{"compound": "K2TlPO4", "space_group": "#121", "method": "DFT-HSE06", "density [g cm⁻³]": 4.315, "average distance from each atom to its closest neighbor [Å]": 1.993, "unit cell dimension a [Å]": 6.400, "lattice constant c [Å]": 7.094, "average K-site bond length (4 nearest neighbors) [Å]": 2.624}
{"compound": "CaTlSbBr2F4", "space_group": "#5", "method": "DFT-r2SCAN", "density [g cm⁻³]": 4.516, "average distance from each atom to its closest neighbor [Å]": 2.420, "unit cell dimension a [Å]": 6.406, "b lattice parameter [Å]": 11.12, "lattice constant c [Å]": 6.277, "interaxial angle β in the conventional cell [°]": 98.17}
{"compound": "W2MnCo3Ga2", "space_group": "#107", "method": "DFT-PBEsol", "density [g cm⁻³]": 12.54, "average distance from each atom to its closest neighbor [Å]": 2.501, "unit cell dimension a [Å]": 3.833, "lattice constant c [Å]": 13.32, "average distance between Co and its 12 nearest neighbours [Å]": 2.594, "average distance between Mn and its 12 nearest neighbours [Å]": 2.604}
{"compound": "Sc3In3YN7", "space_group": "#160", "method": "DFT-r2SCAN", "density [g cm⁻³]": 6.393, "average distance from each atom to its closest neighbor [Å]": 2.299, "unit cell dimension a [Å]": 3.293, "lattice constant c [Å]": 55.27, "average Y-site bond length (6 nearest neighbors) [Å]": 2.358}
{"compound": "Al3SbS4Se2", "space_group": "Cm", "method": "DFT-HSE06", "density [g cm⁻³]": 3.057, "average distance from each atom to its closest neighbor [Å]": 2.314, "unit cell dimension a [Å]": 12.06, "b lattice parameter [Å]": 6.885, "lattice constant c [Å]": 7.911, "interaxial angle β in the conventional cell [°]": 126.0}
{"compound": "WPd6Zn", "space_group": "#123", "method": "DFT-r2SCAN", "density [g cm⁻³]": 12.55, "average distance from each atom to its closest neighbor [Å]": 2.723, "unit cell dimension a [Å]": 3.887, "lattice constant c [Å]": 7.778, "average W-site bond length (12 nearest neighbors) [Å]": 2.726}
{"compound": "In4AsBi3", "space_group": "#25", "method": "DFT-r2SCAN", "density [g cm⁻³]": 6.734, "average distance from each atom to its closest neighbor [Å]": 2.793, "unit cell dimension a [Å]": 4.656, "b lattice parameter [Å]": 9.334, "lattice constant c [Å]": 6.588, "average distance between In and its 4 nearest neighbours [Å]": 2.857}
{"compound": "W4SeS3Te4", "space_group": "#6", "method": "r2SCAN+rVV10", "density [g cm⁻³]": 8.890, "average distance from each atom to its closest neighbor [Å]": 2.530, "unit cell dimension a [Å]": 5.829, "b lattice parameter [Å]": 3.365, "lattice constant c [Å]": 13.67, "interaxial angle β in the conventional cell [°]": 98.16}
{"compound": "TaPd2", "space_group": "#71", "lab value": "a = 2.896, b = 3.79, c = 8.397 Å (diffraction, on the paper's own axes)", "method": "DFT-r2SCAN", "density [g cm⁻³]": 14.02, "average distance from each atom to its closest neighbor [Å]": 2.771, "unit cell dimension a [Å]": 2.891, "b lattice parameter [Å]": 3.821, "lattice constant c [Å]": 8.443, "average Ta-site bond length (12 nearest neighbors) [Å]": 2.801}
{"compound": "Li2Pd3O4", "space_group": "Immm", "method": "DFT-HSE06", "density [g cm⁻³]": 6.585, "average distance from each atom to its closest neighbor [Å]": 2.039, "unit cell dimension a [Å]": 2.941, "b lattice parameter [Å]": 5.366, "lattice constant c [Å]": 12.69, "average distance between Li and its 4 nearest neighbours [Å]": 2.109}
{"compound": "YPd2AlGa2", "space_group": "#164", "method": "DFT-r2SCAN", "density [g cm⁻³]": 7.303, "average distance from each atom to its closest neighbor [Å]": 2.639, "unit cell dimension a [Å]": 4.244, "lattice constant c [Å]": 6.825, "average Al-site bond length (14 nearest neighbors) [Å]": 2.887}
{"compound": "SiGe3S4Se4", "space_group": "#1", "method": "r2SCAN+D3(BJ)", "density [g cm⁻³]": 3.682, "average distance from each atom to its closest neighbor [Å]": 2.237, "unit cell dimension a [Å]": 6.297, "b lattice parameter [Å]": 6.695, "lattice constant c [Å]": 7.775, "average distance between Si and its 4 nearest neighbours [Å]": 2.209}
{"compound": "TiZrNi", "space_group": "#107", "method": "DFT-r2SCAN", "density [g cm⁻³]": 6.644, "average distance from each atom to its closest neighbor [Å]": 2.649, "unit cell dimension a [Å]": 3.060, "lattice constant c [Å]": 10.56, "average Zr-site bond length (14 nearest neighbors) [Å]": 3.023}
{"compound": "Hg3S2Se", "space_group": "R3m", "method": "DFT-r2SCAN", "density [g cm⁻³]": 7.583, "average distance from each atom to its closest neighbor [Å]": 2.584, "unit cell dimension a [Å]": 4.249, "lattice constant c [Å]": 62.59, "average Hg-site bond length (4 nearest neighbors) [Å]": 2.605}
{"compound": "CdHg4Se4Te", "space_group": "Imm2", "method": "DFT-r2SCAN", "density [g cm⁻³]": 7.372, "average distance from each atom to its closest neighbor [Å]": 2.693, "unit cell dimension a [Å]": 4.437, "b lattice parameter [Å]": 4.438, "lattice constant c [Å]": 31.07, "average Hg-site bond length (4 nearest neighbors) [Å]": 2.702}
{"compound": "La3Ga2", "space_group": "#139", "method": "DFT-r2SCAN", "density [g cm⁻³]": 6.507, "average distance from each atom to its closest neighbor [Å]": 3.219, "unit cell dimension a [Å]": 3.859, "lattice constant c [Å]": 19.06, "average Ga-site bond length (8 nearest neighbors) [Å]": 3.261}
{"compound": "Hg4ZnS4Te", "space_group": "#44", "method": "DFT-r2SCAN", "density [g cm⁻³]": 7.096, "average distance from each atom to its closest neighbor [Å]": 2.540, "unit cell dimension a [Å]": 4.194, "b lattice parameter [Å]": 4.200, "lattice constant c [Å]": 29.86, "average Hg-site bond length (4 nearest neighbors) [Å]": 2.628}
{"compound": "Al2In2NPAs2", "space_group": "#38", "method": "DFT-r2SCAN", "density [g cm⁻³]": 4.695, "average distance from each atom to its closest neighbor [Å]": 2.248, "unit cell dimension a [Å]": 3.986, "b lattice parameter [Å]": 7.723, "lattice constant c [Å]": 10.99, "mean Al NN distance [Å]": 1.940}
{"compound": "ScPt", "space_group": "#63", "method": "DFT-r2SCAN", "density [g cm⁻³]": 10.73, "average distance from each atom to its closest neighbor [Å]": 2.694, "unit cell dimension a [Å]": 3.405, "b lattice parameter [Å]": 9.913, "lattice constant c [Å]": 4.404, "average Sc-site bond length (7 nearest neighbors) [Å]": 2.809}
{"compound": "Bi3Tl3Se2STe3", "space_group": "Cm", "method": "DFT-PBEsol", "density [g cm⁻³]": 8.141, "average distance from each atom to its closest neighbor [Å]": 3.004, "unit cell dimension a [Å]": 7.514, "b lattice parameter [Å]": 13.01, "lattice constant c [Å]": 7.969, "interaxial angle β in the conventional cell [°]": 108.3}
{"compound": "aluminium sulfide", "space_group": "#109", "lab value": "Al2S3 (wurtzite): density = 2550 kg/m³", "method": "DFT-r2SCAN", "density [g cm⁻³]": 2.074, "unit cell dimension a [Å]": 6.741}
{"compound": "Sc2BiSbSe4Te2", "space_group": "#8", "method": "r2SCAN+D3(BJ)", "density [g cm⁻³]": 5.927, "average distance from each atom to its closest neighbor [Å]": 2.794, "unit cell dimension a [Å]": 20.99, "b lattice parameter [Å]": 4.026, "lattice constant c [Å]": 6.972, "interaxial angle β in the conventional cell [°]": 109.4}
{"compound": "GaAlSb2", "space_group": "#31", "method": "DFT-r2SCAN", "density [g cm⁻³]": 4.845, "average distance from each atom to its closest neighbor [Å]": 2.659, "unit cell dimension a [Å]": 4.339, "b lattice parameter [Å]": 7.513, "lattice constant c [Å]": 7.154, "average Sb-site bond length (4 nearest neighbors) [Å]": 2.665}
{"compound": "MgBeGe2As2P2", "space_group": "#5", "method": "DFT-PBEsol", "density [g cm⁻³]": 3.910, "average distance from each atom to its closest neighbor [Å]": 2.292, "unit cell dimension a [Å]": 7.732, "b lattice parameter [Å]": 10.94, "lattice constant c [Å]": 5.467, "interaxial angle β in the conventional cell [°]": 134.2}